Calculations on tetragonal CaRbCsH4 (space group I4mm) with DFT (PBEsol) yield a lowest zone-center optical phonon frequency (negative if imaginary) of 54.05 cm⁻¹, a mean clamped-ion dielectric constant of 3.270, an orientationally averaged refractive index in the long-wavelength limit of 1.808 and a linear birefringence (e-ray index minus o-ray index) of -0.017.
With optB88-vdW, we obtain for La2Ru2GeSi (space group P4mm) a V/N of 22.1 Å3/atom.
With DFT (PBEsol), we obtain for trigonal K2FrF3 (space group P-3m1) (uniaxial ε_[0001] = +2.4%, ε⊥ = 0) a lowest zone-center optical phonon frequency (negative if imaginary) of 47.06 cm⁻¹, a mean clamped-ion dielectric constant of 2.279, an orientationally averaged refractive index in the long-wavelength limit of 1.510 and a linear birefringence (e-ray index minus o-ray index) of -0.035.
With MGGAC, we obtain for cubic Sn2Sc6C (space group Fm-3m) an electronic density of states near the Fermi level (within about 0.2 eV) of 1.068 states/eV per atom.
Calculations on orthorhombic WSnCu6Se4S4 (space group Imm2) with DFT (PBEsol) yield an arithmetic mean of the Voigt and Reuss shear moduli of 23.17 GPa, a polycrystalline Young's modulus (Hill) of 61.65 GPa, a maximum zone-centre phonon frequency ω_max of the modelled cell of 424.0 cm⁻¹, a mixing enthalpy with respect to F-43m Cu6SnWSe8 and F-43m Cu6SnWS8 of 1.764 meV per atom, a Hill-averaged Poisson ratio of 0.331 and a longitudinal wave speed cL in a polycrystal of 4.007 km/s.
With PET-MAD-S 1.6 (machine-learned potential), we obtain for trigonal ZrMo2CN2 (space group P3m1) a C44 of 59.33 GPa, a Hill-averaged Poisson ratio of 0.381, a longitudinal wave speed cL in a polycrystal of 6.563 km/s, a transverse elastic wave velocity in the polycrystal of 2.875 km/s and a Debye temperature from elastic constants of 435.1 K.
With PET-OMat-S (machine-learned potential), we obtain for Ti2WIn (space group P4/mmm) a V/N of 17.7 Å3/atom.
Calculations on trigonal SnGe3 (space group P3m1) (uniaxial ε_[11-20] = -3%, ε⊥ = 0) with MACE-MPA-0 (machine-learned potential) yield a strain energy of 7.885 meV per atom and a longitudinal stress in uniaxial tension (+) or compression (−) of -3.300 GPa.
With r2SCAN meta-GGA, we obtain for Cs2NaLuF6 (space group Fm-3m) a V/N of 18.0 Å3/atom.
Calculations on monoclinic SrCs2Ge2Se2S2 (space group C2/m) (using the Cs2SrSn2Se2S2 cell parameters) with r2SCAN meta-GGA (remark: without LO-TO splitting) yield an ω_max(Γ) of 318 cm⁻¹.
Calculations on rhombohedral ScTlTe2 (space group R3m) with r2SCAN meta-GGA yield a formation energy from the elements of -1.09 eV/atom.
With TASK, we obtain for In2Ga2Se3Te (space group Cm) (-1% biaxial strain in the (100) plane) a calculated electronic band gap of 1.78 eV.
With SOGGA11, we obtain for orthorhombic IrBaGe3 (space group Fmm2) an electronic density of states near the Fermi level (within about 0.4 eV) of 0.409 states/eV per atom.
With SCAN, we obtain for tetragonal Cd2AsAt (space group I-42d) a formation energy from the elements of -0.38 eV/atom.
Calculations on cubic Cu3AsS4 (space group P-43m) ((001)-plane biaxial strain: +2.4%) with PBEsol+D3 yield a V/N of 17.8 Å3/atom. Experiment gives unstrained Cu3AsS4 (Pmn21) a volume of 18.27 Å³/atom (diffraction).
With r2SCAN+D3(BJ), we obtain for rhombohedral CuIrBa2 (space group R3m) (under 1 GPa) a V/N of 32.8 Å3/atom.
With HSE06 hybrid DFT, we obtain for cubic Na3Sb (-1% uniaxial deformation along [001]) a calculated electronic band gap of 1.09 eV. Experimentally, Na3Sb (hexagonal, P63/mmc) has a band gap of 1.1 eV (n-type photocathode).
Calculations on tetragonal Al2Ti2Zr (space group P4/mbm) with r2SCAN meta-GGA yield a V/N of 17.8 Å3/atom.
With r2SCAN+D3(BJ), we obtain for hexagonal In2Al3ZnCa3 (space group P-62m) (remark: doubtful: it includes the strain energy of another functional's geometry) a formation energy from the elements of -0.37 eV/atom.
With HISS, we obtain for tetragonal FeTi2H2 (space group I4/mmm) a V/N of 9.2 Å3/atom.
Calculations on tetragonal SnCeMg (space group I4/mmm) ((100)-plane biaxial strain: +3%) with HSE06 hybrid DFT yield a magnetic moment per atom of 0.39 μB per atom.
With HSE06 hybrid DFT, we obtain for orthorhombic PtAu2 (space group Immm) (remark: without LO-TO splitting) an ω_max(Γ) of 137 cm⁻¹.
Calculations on 3R-AlAgO2 with HSE06 hybrid DFT yield a calculated electronic band gap of 2.87 eV. Measurements on AlAgO2 (R-3m) find a band gap of 3.2 eV (3-layer polytype, powder, diffuse reflectance).
With WC, we obtain for orthorhombic Pd2WV (space group Cmmm) a calculated electronic band gap of 0.00 eV.
With r2SCAN meta-GGA, we obtain for monoclinic BaCO3 a formation energy from the elements of -2.46 eV/atom. Experiment gives BaCO3 (witherite, Pnma) a formation enthalpy of -1216.3 kJ/mol, or -2.5212 eV/atom (298 K).
Calculations on B5N3PAs (space group Imm2) (at 6 GPa) with PET-OMat-S (machine-learned potential) yield a V/N of 8.2 Å3/atom.
With r2SCAN meta-GGA, we obtain for tetragonal Cu2Hf2Si2AsP (space group P4mm) a V/N of 15.4 Å3/atom.
With PET-OMat-S (machine-learned potential), we obtain for monoclinic AuSb (space group P21/m) (remark: without LO-TO splitting) an ω_max(Γ) of 128 cm⁻¹.
With PET-MAD-S 1.6 (machine-learned potential), we obtain for tetragonal HfSc2Zn (space group P4/mmm) a lowest zone-center optical phonon frequency (negative if imaginary) of 101.3 cm⁻¹.
Calculations on AgHg2ScSe4 (space group I-42m) (on the lattice of AgHg2AlSe4) with CAM-B3LYP yield a calculated Eg^dir of 4.046 eV.
With HSE06 hybrid DFT, we obtain for tetragonal GaHg2CuSe4 (space group I-4) a calculated Eg^dir of 0.467 eV and a mh* (harmonic average over directions) of 0.125 m0.
Calculations on monoclinic NiCuGe3O8 (space group Cm) ((100)-plane biaxial strain: -0.75%) with HSE06 hybrid DFT yield a longest O bond length in the first coordination shell of 2.109 Å and a perpendicular strain ε⊥ along the (100) normal of 0.517 %.